HSE12s gives TaCoNi$_2$ (P4/mmm, tetragonal) a C33 of 411.3 GPa, a C44 of 140.9 GPa, a Poisson's ratio (Voigt–Reuss–Hill average) of 0.294, a longitudinal acoustic velocity (polycrystalline average) of 5.766 km/s, a v$_t$ (polycrystal) of 3.117 km/s and an elastic-constant Debye temperature T$_D$ of 457.3 K.
SevenNet-0 (machine-learned potential) gives La$_2$NiCu (P2$_1$/m, monoclinic) (remark: doubtful: it relaxed to a cell whose proportions differ from the given one's by over 8%; without LO-TO splitting) an ω$_{max}$(Γ) of 111 cm^-1.
PET-OMat-S (machine-learned potential) predicts that FeRh$_2$S$_4$ (P-1, triclinic) has an elastic-constant Debye temperature T$_D$ of 350.6 K.
PET-OMat-S+D3(BJ) (machine-learned potential) predicts that Al$_5$InP$_2$As$_4$ (P3m1, trigonal) has a formation energy per atom of -0.39 eV atom⁻¹.
DFT-PBEsol gives Sr$_2$PdPt$_5$Al$_4$ (Cmmm, orthorhombic) a V/N of 18.0 Å³ per atom.
DFT-HSE06 gives Al2 S1 Se1 Te1 (No. 8) an elastic-constant Debye temperature T$_D$ of 251.6 K.
DFT-PBEsol predicts that Ca$_2$ZnSi (Fm-3m, cubic) has a bulk modulus B$_0$ of 45 GPa.
PET-OMat-S (machine-learned potential) gives BaEuIrZn$_6$ (P3m1, trigonal) (remark: doubtful: it relaxed to a cell whose proportions differ from the given one's by over 8%) a formation energy per atom of -0.22 eV atom⁻¹.
DFT-HSE06 predicts that Pd7Sn3 (C2/m) has a V/N of 16.5 Å³ per atom.
LAK gives NaCdPbSb (F-43m) a computed energy gap of 0.00 eV.
MACE-MPA-0 (machine-learned potential) gives Co3Rh5 (P4/mmm) a bulk modulus B$_0$ of 234 GPa.
DFT (LDA) gives Ga4AlAsN6 (R3) (remark: doubtful: it includes the strain energy of another functional's geometry) a formation energy per atom of -0.56 eV atom⁻¹.
DFT-PBEsol predicts that LaGa2 (P6/mmm) (+1% uniaxial strain along [1-100]) has a minimum optical phonon frequency ω$_{min}$ at the Γ point (imaginary modes negative) of 55.06 cm^-1.
r²SCAN+D3(BJ) predicts that OsN$_3$O$_3$Br (P6$_3$mc, hexagonal) has a formation energy per atom of -0.10 eV atom⁻¹.
In the lab, unstrained HfN (Fm-3m) shows a volume of 11.53 Å³/atom (diffraction). PET-OMAD-S (machine-learned potential) predicts that HfN (P6$_3$/mmc, hexagonal) (-0.75% uniaxial deformation along [0001]) has a V/N of 11.3 Å³ per atom.
DFT-HSE06 predicts that SrRu$_2$Pb$_2$ (I4/mmm, tetragonal) has an average DOS within approximately ±0.2 eV of the Fermi level of 0.343 states/eV per atom.